Calculated properties

DFT-r2SCAN gives TiPdCa2O6 in P21/c an average volume per atom of 11.3 Å³ per atom. r2SCAN+rVV10 gives NaTiO(PO4) in P21/c an average volume per atom of 11.1 Å³ per atom. DFT-r2SCAN gives CsBF4 in P4/nbm an average volume per atom of 17.8 Å³ per atom. In experiments on CsBF4 (Pnma), the volume is 18.12 Å³/atom (diffraction). DFT-HSE06 gives Ga2SrO4 in P6322 an average volume per atom of 15.1 Å³ per atom. Experiment gives Ga2SrO4 (P21/c) a volume of 14.42 Å³/atom (diffraction). r2SCAN+rVV10 predicts that SrLiBr3 in Cmcm has an average volume per atom of 26.3 Å³ per atom. DFT-r2SCAN predicts that ThBeGe in P-6m2 has an average volume per atom of 19.6 Å³ per atom. vdW-DF-cx predicts that delafossite CuInO2 in R-3m has an average volume per atom of 13.7 Å³ per atom. As measured, CuInO2 (R-3m) has a volume of 13.60 Å³/atom (diffraction). r2SCAN+rVV10 gives RbSnBr3 in Pmc21 an average volume per atom of 36.9 Å³ per atom. DFT-r2SCAN gives Re2WMg2O12 in P21/c an average volume per atom of 16.9 Å³ per atom. r2SCAN+rVV10 predicts that Pb2NaSbTe4 in Cmmm has an average volume per atom of 33.0 Å³ per atom. DFT-HSE06 predicts that CuLu2AgSe4 in P3m1 has an average volume per atom of 24.3 Å³ per atom. DFT-r2SCAN predicts that AgO in Fm-3m has an average volume per atom of 12.3 Å³ per atom. Experimentally, AgO (C2/c) has a volume of 13.33 Å³/atom (diffraction). DFT-r2SCAN predicts that TaHf2N3 in R3m has an average volume per atom of 11.2 Å³ per atom. DFT-r2SCAN gives AcRu2Ga2B in P4/mmm an average volume per atom of 17.3 Å³ per atom. DFT-r2SCAN gives LuBaNaF6 in P312 an average volume per atom of 17.9 Å³ per atom. DFT-r2SCAN predicts that YbLa2Si2Te2 in P-3m1 has an average volume per atom of 27.9 Å³ per atom. DFT-r2SCAN gives RbB5C in Pmc21 an average volume per atom of 10.4 Å³ per atom. DFT-r2SCAN gives Ru2LuSi2 in I4/mmm an average volume per atom of 16.1 Å³ per atom. When Ru2LuSi2 (I4/mmm) is measured, the volume is 16.06 Å³/atom (diffraction). r2SCAN+rVV10 gives SnBrCl in Pnma an average volume per atom of 28.4 Å³ per atom. DFT-r2SCAN predicts that BeRhLiGe in F-43m has an average volume per atom of 12.0 Å³ per atom. DFT-r2SCAN gives Zn2Ni3Th in Cmmm an average volume per atom of 14.9 Å³ per atom. r2SCAN+rVV10 predicts that HgCaCl4 in Pc has an average volume per atom of 25.3 Å³ per atom. DFT-r2SCAN gives BiRb2CsO4 in Pmn21 an average volume per atom of 24.3 Å³ per atom. DFT-r2SCAN gives OsLaH9 in P-6m2 an average volume per atom of 7.9 Å³ per atom.